Simulation summary

RbAlPH (space group P6₃mc), ε_biax = -3% in the (0001) plane by hybrid DFT (HSE06) -> lattice constant a 3.850 Å, lattice constant c 13.03 Å, density 2.867 g/cm³, mean distance to the nearest neighbour 2.092 Å, shortest distance from Al to its first shell of neighbours 1.664 Å, longest distance from Al to its first shell of neighbours 1.664 Å
TiSnPtSe6 (space group P312), at 6 GPa by r2SCAN+rVV10 -> lattice constant a 6.289 Å, lattice constant c 5.566 Å, density 7.278 g/cm³, mean distance to the nearest neighbour 2.531 Å, shortest distance from Sn to its first shell of neighbours 2.648 Å, longest distance from Sn to its first shell of neighbours 2.648 Å
HfZrMg₁₀ (space group C2/m) by DFT (r2SCAN) (remark: doubtful: the k-mesh, or the interpolation on it, may be too coarse) -> lattice constant a 9.047 Å, lattice constant b 9.197 Å, lattice constant c 6.748 Å, β of the conventional cell 109.5 °
B₃N₂As (space group I-4m2) by DFT (r2SCAN) -> lattice constant a 2.846 Å, lattice constant c 12.15 Å, density 4.570 g/cm³, mean distance to the nearest neighbour 1.707 Å, shortest distance from N to its first shell of neighbours 1.657 Å, longest distance from N to its first shell of neighbours 1.659 Å
Sc₃GaN₄ (space group Pmmm), ε_biax = +1.6% in the (010) plane by DFT (r2SCAN) -> lattice constant a 3.196 Å, lattice constant b 4.438 Å, lattice constant c 6.345 Å, density 4.809 g/cm³, mean distance to the nearest neighbour 2.219 Å, shortest distance from Sc to its first shell of neighbours 2.219 Å
Zr2S3Te (space group P3m1), +1% biaxial strain in the (0001) plane by r2SCAN+rVV10 -> lattice constant a 3.782 Å, lattice constant c 12.19 Å, density 4.466 g/cm³, mean distance to the nearest neighbour 2.629 Å, shortest distance from S to its first shell of neighbours 2.546 Å, longest distance from S to its first shell of neighbours 2.593 Å
Pb₂MgSe₂Te (space group Immm) by DFT (r2SCAN) -> lattice constant a 4.269 Å, lattice constant b 6.110 Å, lattice constant c 12.99 Å, density 7.100 g/cm³, mean distance to the nearest neighbour 2.957 Å
AgAlSnS₄ (space group I-4), ε_biax = +1.6% in the (001) plane by DFT (r2SCAN) -> lattice constant a 5.880 Å, lattice constant c 9.895 Å, density 3.707 g/cm³, mean distance to the nearest neighbour 2.328 Å, shortest distance from Sn to its first shell of neighbours 2.418 Å, longest distance from Sn to its first shell of neighbours 2.418 Å
CsPbBr3 (space group I4/mcm) by hybrid DFT (HSE06) -> lattice constant a 8.270 Å, lattice constant c 12.07 Å, density 4.666 g/cm³, mean distance to the nearest neighbour 3.157 Å; vs observed: CsPbBr3 (orthorhombic, Pnma): density 4.86 g/cm³
cubic Nb₃Sn, +1% [111] uniaxial strain by DFT (r2SCAN) -> lattice constant a 5.308 Å, density 8.828 g/cm³, mean distance to the nearest neighbour 2.732 Å, shortest distance from Nb to its first shell of neighbours 2.654 Å, longest distance from Nb to its first shell of neighbours 3.285 Å, mean transverse strain -0.398 %; vs observed: unstrained Nb3Sn (Cr3Si type, Pm-3n): density 8.92 g/cm³ (from X-ray cell, X-ray density); unstrained Nb3Sn (β-W type, Pm-3n): a = 5.292 Å (sintered at 1000 C)
Ca₂Co₂BSi (space group Immm) by DFT (r2SCAN) -> lattice constant a 3.898 Å, lattice constant b 6.015 Å, lattice constant c 9.053 Å, density 3.707 g/cm³, mean distance to the nearest neighbour 2.166 Å, shortest distance from B to its first shell of neighbours 1.813 Å
chalcostibite CuSbS₂ (space group Pnma), under an applied pressure of 4 GPa by DFT (r2SCAN) -> lattice constant a 5.960 Å, lattice constant b 3.726 Å, lattice constant c 14.15 Å, density 5.271 g/cm³, mean distance to the nearest neighbour 2.300 Å, shortest distance from Cu to its first shell of neighbours 2.241 Å; vs observed: CuSbS2 (Pnma): a = 6.016, b = 3.797, c = 14.499 Å (diffraction, on the paper's own axes); CuSbS2 (chalcostibite, Pnma) at ambient pressure: density 4.95 g/cm³ (natural mineral)
Ni₂Ga₂Al (space group P-3m1), ε_biax = -0.5% in the (0001) plane by DFT (r2SCAN) -> lattice constant a 3.994 Å, lattice constant c 4.846 Å, density 7.038 g/cm³, mean distance to the nearest neighbour 2.412 Å, shortest distance from Ga to its first shell of neighbours 2.420 Å, longest distance from Ga to its first shell of neighbours 2.882 Å
half-Heusler LiZnAs (space group F-43m), at 3 GPa by DFT (r2SCAN) -> lattice constant a 5.818 Å, density 4.966 g/cm³, mean distance to the nearest neighbour 2.519 Å, shortest distance from Li to its first shell of neighbours 2.519 Å, longest distance from Li to its first shell of neighbours 2.519 Å, change in volume -4.398 %; vs observed: LiZnAs (zincblende, F-43m) at ambient pressure: density 4.58 g/cm³; LiZnAs (C1, F-43m) at ambient pressure: a = 5.91 Å
TlPF₄ (space group C2) by DFT (r2SCAN) (remark: doubtful: two programs disagree under PBEsol) -> lattice constant a 8.278 Å
AgNi₂VS₄ (space group P-42m), -1.2% [110] uniaxial strain by DFT (r2SCAN) -> lattice constant a 5.328 Å, lattice constant c 5.817 Å, density 4.068 g/cm³, mean distance to the nearest neighbour 2.253 Å, shortest distance from Ni to its first shell of neighbours 2.222 Å, longest distance from Ni to its first shell of neighbours 2.223 Å
MgIn2Se4 (space group I-4) by DFT (r2SCAN) -> lattice constant a 5.888 Å, lattice constant c 11.66 Å, density 4.683 g/cm³, mean distance to the nearest neighbour 2.593 Å, mean distance from Se to its 3 nearest neighbours 2.599 Å
Zn₂SnSiAs₄ (space group I-42m) by hybrid DFT (HSE06) -> lattice constant a 5.710 Å, lattice constant c 11.50 Å, density 5.114 g/cm³, mean distance to the nearest neighbour 2.429 Å, shortest distance from Si to its first shell of neighbours 2.377 Å, longest distance from Si to its first shell of neighbours 2.377 Å
Pd₂InF₈ (space group C2/m) by DFT (r2SCAN) -> lattice constant a 9.019 Å, lattice constant b 6.861 Å, lattice constant c 4.929 Å, density 5.304 g/cm³, mean distance to the nearest neighbour 1.970 Å, β of the conventional cell 100.0 °
BaPtInSn₂ (space group Imm2) by DFT (r2SCAN) -> lattice constant a 4.808 Å, lattice constant b 4.954 Å, lattice constant c 11.38 Å, density 8.393 g/cm³, mean distance to the nearest neighbour 2.850 Å
LaScGe₂O₇ (space group C2) by hybrid DFT (HSE06) -> lattice constant a 7.055 Å, lattice constant b 8.955 Å, lattice constant c 4.866 Å, density 4.846 g/cm³, mean distance to the nearest neighbour 1.829 Å, β of the conventional cell 100.4 °
Cu₂Se (space group Pn-3m) by hybrid DFT (HSE06) -> lattice constant a 5.244 Å, density 4.745 g/cm³, mean distance to the nearest neighbour 2.271 Å, mean distance from Se to its 4 nearest neighbours 2.271 Å; vs observed: Cu2Se (berzelianite, Fm-3m): density 6.835 g/cm³ (X-ray)
WMoSiGe3 (space group Amm2) by DFT (r2SCAN) -> lattice constant a 4.657 Å, lattice constant b 4.659 Å, lattice constant c 8.092 Å, density 9.944 g/cm³, mean distance to the nearest neighbour 2.639 Å
CaRu₂As₂ (space group I4/mmm) by DFT (r2SCAN) -> lattice constant a 4.180 Å, lattice constant c 10.36 Å, density 7.196 g/cm³, mean distance to the nearest neighbour 2.583 Å
Cs₂GeF₂Cl₄ (space group I4/mmm), under an applied pressure of 3 GPa by DFT (r2SCAN) -> lattice constant a 6.613 Å, lattice constant c 9.992 Å, density 3.939 g/cm³, mean distance to the nearest neighbour 2.370 Å, shortest distance from F to its first shell of neighbours 1.814 Å, longest distance from F to its first shell of neighbours 1.814 Å
Sn₂GeSi (space group Pmm2), ε_biax = +0.75% in the (001) plane by DFT (r2SCAN) -> lattice constant a 4.274 Å, lattice constant b 4.330 Å, lattice constant c 6.079 Å, density 4.991 g/cm³, mean distance to the nearest neighbour 2.568 Å, shortest distance from Sn to its first shell of neighbours 2.617 Å
MgCdTe₂ (space group P-4m2), ε_biax = -1.2% in the (001) plane by DFT (r2SCAN) -> lattice constant a 4.556 Å, lattice constant c 6.587 Å, density 4.760 g/cm³, mean distance to the nearest neighbour 2.799 Å, shortest distance from Cd to its first shell of neighbours 2.834 Å, longest distance from Cd to its first shell of neighbours 2.834 Å
wurtzite MgTe (space group P63mc), +1.5% biaxial strain in the (0001) plane by DFT (r2SCAN) -> lattice constant a 4.641 Å, lattice constant c 7.360 Å, density 3.674 g/cm³, mean distance to the nearest neighbour 2.807 Å, shortest distance from Te to its first shell of neighbours 2.807 Å, longest distance from Te to its first shell of neighbours 2.818 Å; vs observed: unstrained MgTe (wurtzite, P63mc): a = 4.52, c = 7.33 Å, density 3.86 g/cm³ (calculated density)
TiCu₄ZnAl₂ (space group P4/mmm) by DFT (r2SCAN) -> lattice constant a 4.030 Å, lattice constant c 6.476 Å, density 6.654 g/cm³, mean distance to the nearest neighbour 2.565 Å
NiPtCu₈ (space group P4/m) by DFT (r2SCAN) -> lattice constant a 5.690 Å, lattice constant c 3.635 Å, density 10.75 g/cm³, mean distance to the nearest neighbour 2.502 Å, shortest distance from Pt to its first shell of neighbours 2.592 Å, longest distance from Pt to its first shell of neighbours 2.594 Å
AuBiS₂ (space group R-3m), ε_biax = +1.5% in the (0001) plane by DFT (r2SCAN) -> lattice constant a 4.282 Å, lattice constant c 22.03 Å, density 6.693 g/cm³, mean distance to the nearest neighbour 2.413 Å, shortest distance from Bi to its first shell of neighbours 2.842 Å, longest distance from Bi to its first shell of neighbours 2.842 Å
MgZn4S3Te2 (space group Imm2), +1% uniaxial strain along [100] by DFT (r2SCAN) -> lattice constant a 4.095 Å, lattice constant b 4.086 Å, lattice constant c 28.40 Å, density 4.453 g/cm³, mean distance to the nearest neighbour 2.440 Å, shortest distance from Te to its first shell of neighbours 2.598 Å